First-principles data

HSE predicts that Na2H4InO4Br (P4/nmm) has a D$_{calc}$ of 3.074 g/cm^3, a mean nearest-neighbour distance of 1.427 Å, a lattice parameter a of 7.921 Å, a unit-cell edge length c of 5.317 Å and an avg. NN distance at the Br site (4 neighbors) of 2.454 Å. EV93 gives Sr3CoZnO6 (R-3c) (spins ferromagnetic) a computed band gap of 0.00 eV. r²SCAN predicts that Li$_2$LaYS$_4$ (I$\bar{4}$m2) has a volume per atom of 22.3 Å3/atom. rev-vdW-DF2 predicts that γ-indium monoselenide (R3m) ((10$\bar{1}$0) in-plane biaxial strain of -2.4%) has an E$_{strain}$ of 5.921 meV atom⁻¹ and an average in-plane normal stress (+ tensile, − compressive) of -1.363 GPa. r²SCAN gives K$_4$AuCuAsP (Cm) (under 1 GPa) a volume per atom of 26.6 Å3/atom. MACE-MPA-0 (machine-learned potential) gives Hf$_3$GeSn$_2$ (P3m1) a volume per atom of 28.0 Å3/atom. GGA-PBEsol gives Mg$_4$Sn$_3$GeAs$_8$ (P1) an enthalpy of formation of -0.25 eV per atom. HSE06+D3 gives C$_6$H$_{10}$Cl$_4$N$_4$Pt (P$\bar{1}$) (under 1.5 GPa) a longest Pt–neighbour distance in the first coordination sphere of 2.295 Å and a volume change of -9.098 %. HSE gives Ba3Al2Ge2 (Immm) an electronic DOS in a window of about ±0.2 eV centered on the Fermi energy of 0.291 states/eV per atom, a shear modulus (VRH average) of 23.83 GPa, a Young's modulus (Voigt–Reuss–Hill average) of 58.50 GPa, a Voigt-Reuss-Hill Poisson ratio ν$_{VRH}$ of 0.228, an aggregate compressional wave velocity V$_P$ of 3.866 km s⁻¹ and a transverse sound velocity v$_t$ of the polycrystalline aggregate of 2.296 km s⁻¹. GGA-PBEsol gives CrIr2Ni9 (P4/mmm) an enthalpy of formation of 0.04 eV per atom. r2SCAN+D3(BJ) gives BiSbOS$_2$ (P4/nmm) an enthalpy of formation of -0.77 eV per atom. PET-OMat-S (machine-learned potential) gives RbKCu$_4$Cl$_4$I$_2$ (Pm) ((100) in-plane biaxial strain of +3%) an E$_{strain}$ of 2.304 meV atom⁻¹ and an average in-plane normal stress (+ tensile, − compressive) of 0.363 GPa. rVV10 predicts that C$_{12}$H$_{14}$N$_4$O$_6$Zn (P$\bar{1}$) (under 0.5 GPa) has a volume per atom of 9.1 Å3/atom. In experiments on C12H14N4O6Zn (P-1) at ambient pressure, the volume is 9.92 Å³/atom (293 K, diffraction). r2SCAN+D3(BJ) gives tribromofluoromethane (Pnma) (under 3 GPa) a longest F–neighbour distance in the first coordination sphere of 1.340 Å and a volume change of -16.45 %. GGA-PBEsol predicts that LaPdAs (I4$_1$md) has a volume per atom of 22.0 Å3/atom. SOGGA predicts that BaAg$_2$IrF$_8$ (P2/m) has a magnetic moment of 0.08 Bohr magnetons per atom. GGA-PBEsol predicts that Si$_3$As$_4$ (P$\bar{4}$3m) has a Voigt-Reuss-Hill Poisson ratio ν$_{VRH}$ of 0.236, an aggregate compressional wave velocity V$_P$ of 5.263 km s⁻¹, a transverse sound velocity v$_t$ of the polycrystalline aggregate of 3.095 km s⁻¹ and a Debye temperature from elastic wave velocities of 369.2 K. GFN1-xTB (tight binding) gives 2H-NbS2 (P63/mmc) (remark: doubtful: it relaxed to a cell whose proportions differ from the given one's by over 8%) a volume per atom of 16.2 Å3/atom. SCAN0 predicts that In$_2$B$_2$N$_3$P (Imm2) has a computed band gap of 1.83 eV. r²SCAN predicts that Cs2InCl5 (P4/mmm) (+1% uniaxial strain along [100]) (remark: doubtful) has a harmonic mean of the directional hole effective masses of 1.818 mₑ. SevenNet-l3i5 (machine-learned potential) gives Mn6N (P-31m) an enthalpy of formation of -0.10 eV per atom. r²SCAN gives LiNbO3-type MgTiO3 (R3c) (+2.25% uniaxial strain along [1-100]) a harmonic mean of the directional hole effective masses of 2.111 mₑ, an E$_{strain}$ of 3.938 meV atom⁻¹ and a tension-positive uniaxial stress of 5.411 GPa. SOGGA gives Rh$_4$CuZnGa$_2$ (P4/mmm) (P4/mmm-ordered, unlike-pair fraction 67%) an electronic DOS in a window of about ±0.4 eV centered on the Fermi energy of 0.718 states/eV per atom. DFT-LDA gives bismuth-IV ((010) in-plane biaxial strain of -0.75%) an electronic DOS in a window of about ±0.2 eV centered on the Fermi energy of 0.545 states/eV per atom. r²SCAN gives BaLa$_2$Co (R$\bar{3}$m) an enthalpy of formation of 0.06 eV per atom. SevenNet-l3i5 (machine-learned potential) gives Zr$_2$TiWN$_4$ (C2/m) an enthalpy of formation of -1.23 eV per atom. GGA-PBEsol predicts that BeHgZn2S3Se (Cm) has a lowest Γ-point phonon frequency excluding acoustic modes (imaginary reported as negative) of 29.65 cm⁻¹. mBEEF gives Nb$_2$MnRu$_3$ (P4/mmm) (remark: not the ground state; doubtful: it includes the strain energy of another functional's geometry) an enthalpy of formation of -0.31 eV per atom. PET-OMAD-S (machine-learned potential) gives lanthanum bismuthide (P4/mmm) (under 6 GPa) a volume per atom of 28.5 Å3/atom. optB88-vdW gives ordered MnSi$_{0.5}$Ge$_{0.5}$ (P2$_1$) an electronic DOS in a window of about ±0.2 eV centered on the Fermi energy of 0.679 states/eV per atom, a spin polarization near the Fermi level of -46.11 % and a maximum local spin moment of 1.076 μ_B. GGA-PBEsol predicts that NaLa$_2$TlTe$_4$ (P2/m) (remark: doubtful) has an effective mass of electrons of 0.56 mₑ. GGA-PBEsol gives CoPtPdNi (P2/m) an electronic DOS in a window of about ±0.2 eV centered on the Fermi energy of 1.326 states/eV per atom, an average Fermi velocity of 2.686 10⁵ m/s, a spin polarization near the Fermi level of -70.79 % and a maximum local spin moment of 1.941 μ_B.